GaAlN2 in R-3m, No. 166, at 3 GPa by PBEsol => cell parameter a 2.914 angstrom, cell length c 14.28 angstrom, density ρ 5.919 g/cc, average distance from each atom to its closest neighbor 2.047 angstrom, distance from gallium to the closest atom in its first coordination shell 2.090 angstrom, distance from Ga to its farthest first-shell neighbor 2.090 angstrom
B2 PdCu in Pm-3m, at 3 GPa by PBEsol => cell parameter a 2.947 angstrom, density ρ 11.03 g/cc, average distance from each atom to its closest neighbor 2.552 angstrom, distance from copper to the closest atom in its first coordination shell 2.552 angstrom, distance from Cu to its farthest first-shell neighbor 2.552 angstrom, relative change in volume ΔV/V0 -1.541 % [expt.: PdCu (CsCl type (B2), Pm-3m) at ambient pressure: a = 2.995 Å]
Pt4GeSi3 in Pm, -1% uniaxial strain along [010] by PBE => cell parameter a 5.735 angstrom, lattice constant b 3.612 angstrom, cell length c 6.071 angstrom, density ρ 12.37 g/cc, average distance from each atom to its closest neighbor 2.448 angstrom, distance from platinum to the closest atom in its first coordination shell 2.422 angstrom
La4TeS3O4 in Cm, No. 8, under biaxial strain of -1% in the (100) plane by PBE => cell parameter a 6.086 angstrom, lattice constant b 13.45 angstrom, cell length c 6.000 angstrom, density ρ 5.701 g/cc, average distance from each atom to its closest neighbor 2.349 angstrom, distance from sulfur to the closest atom in its first coordination shell 2.137 angstrom
tetragonal MoB, uniaxially strained by +2% along [110] by PBEsol => cell parameter a 3.131 angstrom, cell length c 16.80 angstrom, density ρ 8.609 g/cc, average distance from each atom to its closest neighbor 2.085 angstrom, distance from molybdenum to the closest atom in its first coordination shell 2.296 angstrom, distance from Mo to its farthest first-shell neighbor 2.478 angstrom [expt.: unstrained MoB (α, I41/amd): density 8.65 g/cm³; unstrained MoB (α, MoB type, I41/amd): a = 3.11, c = 16.97 Å]
HfTaNbN3 in Imm2, +2.4% uniaxial strain along [001] by PBE => cell parameter a 3.102 angstrom, lattice constant b 4.413 angstrom, cell length c 9.871 angstrom, density ρ 12.15 g/cc, average distance from each atom to its closest neighbor 2.199 angstrom, distance from nitrogen to the closest atom in its first coordination shell 2.175 angstrom
Ga3Al2Sb3Bi2 in R3m, No. 160 by PBEsol => cell parameter a 4.391 angstrom, cell length c 53.84 angstrom, density ρ 5.797 g/cc, average distance from each atom to its closest neighbor 2.677 angstrom
In3V3N8 in P-6, No. 174 by PBE => cell parameter a 8.650 angstrom, cell length c 3.284 angstrom, density ρ 4.756 g/cc, average distance from each atom to its closest neighbor 1.857 angstrom
Ge6SSe2Te3 in C2/m, No. 12 by PBE => cell parameter a 7.114 angstrom, lattice constant b 12.32 angstrom, cell length c 7.086 angstrom, density ρ 5.724 g/cc, average distance from each atom to its closest neighbor 2.838 angstrom, angle between the a and c axes of the conventional cell 109.5 degrees
CuCrS2 in R3m, No. 160, under biaxial strain of -1% in the (0001) plane by PBEsol => cell parameter a 3.428 angstrom, cell length c 18.25 angstrom, density ρ 4.818 g/cc, average distance from each atom to its closest neighbor 2.256 angstrom, distance from sulfur to the closest atom in its first coordination shell 2.178 angstrom, distance from S to its farthest first-shell neighbor 2.445 angstrom [expt.: unstrained CuCrS2 (R3m): a = 3.473, c = 18.616 Å (4 K, diffraction)]
cubic CaTiO3 in Pm-3m, No. 221, at 1.5 GPa by PBEsol => cell parameter a 3.839 angstrom, density ρ 3.990 g/cc, average distance from each atom to its closest neighbor 2.078 angstrom, distance from titanium to the closest atom in its first coordination shell 1.919 angstrom, distance from Ti to its farthest first-shell neighbor 1.919 angstrom, relative change in volume ΔV/V0 -0.767 % [expt.: CaTiO3 (cubic perovskite, Pm-3m) at ambient pressure: a = 3.897 Å; CaTiO3 (perovskite, Pnma) at ambient pressure: density 3.98 g/cm³]
monoclinic Rb2MoO4 by PBE => cell parameter a 13.00 angstrom, lattice constant b 6.394 angstrom, cell length c 7.997 angstrom, density ρ 3.676 g/cc, average distance from each atom to its closest neighbor 2.097 angstrom, angle between the a and c axes of the conventional cell 115.9 degrees [expt.: density 3.877 g/cm³ (I, monoclinic, X-ray powder diffraction)]
Ta2NbN3 in Imm2, +2.4% uniaxial strain along [001] by PBEsol => cell parameter a 2.909 angstrom, lattice constant b 17.15 angstrom, cell length c 5.195 angstrom, density ρ 12.73 g/cc, average distance from each atom to its closest neighbor 2.216 angstrom, distance from niobium to the closest atom in its first coordination shell 2.220 angstrom
Ga4AlP5 in Imm2, -0.5% biaxial strain in the (010) plane by PBE => cell parameter a 3.875 angstrom, lattice constant b 19.52 angstrom, cell length c 5.476 angstrom, density ρ 3.696 g/cc, average distance from each atom to its closest neighbor 2.375 angstrom, distance from aluminum to the closest atom in its first coordination shell 2.371 angstrom
SmNi9Pb2 in I41/amd by PBE => cell parameter a 10.20 angstrom, cell length c 6.780 angstrom
PbSnSSe in P-6m2, at 2 GPa by r²SCAN+rVV10 => cell parameter a 3.776 angstrom, cell length c 20.78 angstrom, density ρ 5.657 g/cc, average distance from each atom to its closest neighbor 2.667 angstrom, distance from tin to the closest atom in its first coordination shell 2.693 angstrom, distance from Sn to its farthest first-shell neighbor 2.693 angstrom